Task: estimate the DFT (LDA) result for a 2D slab of Sn$_{2}$SSe in Pmc2$_{1}$ (1 ML).
Answer: ionisation energy 4.79 eV

Q: What does HSEsol give for the point defect B_C in MnC₄N₆ in P4₂/mnm (x_B = 12.5%) (remark: not the ground state; doubtful: the cell isn't fully relaxed)?
A: The calculated maximum gap around the Fermi energy is 3.192 eV, the calculated E$_{gap}$ (HOMO-LUMO) is 3.192 eV, the net spin magnetic moment per cell is 9 μ_B and the highest spin magnetic moment among all atomic sites is 4.370 μ_B.

Experiment gives Co4N (Pm-3m) an ordered moment of 1.48 μB (film, for Co, 300 K, XMCD).
Task: estimate the DFT-PBEsol result for Co4N in Pm-3m.
Answer: D(E) averaged from about 0.4 eV below to about 0.4 eV above E$_{F}$ 1.204 states/eV per atom, spin polarization P close to the Fermi level -70.62 % and highest spin magnetic moment among all atomic sites 1.929 μ_B

Task: estimate the optB86b-vdW result for the point defect $\mathrm{Pd_{Pt}}$[0] in MgZrPtPd in F$\bar{4}$3m (pure-element reservoirs, 32-atom supercell) (remark: doubtful: it includes the strain energy of another functional's geometry).
Answer: formation enthalpy 0.66 eV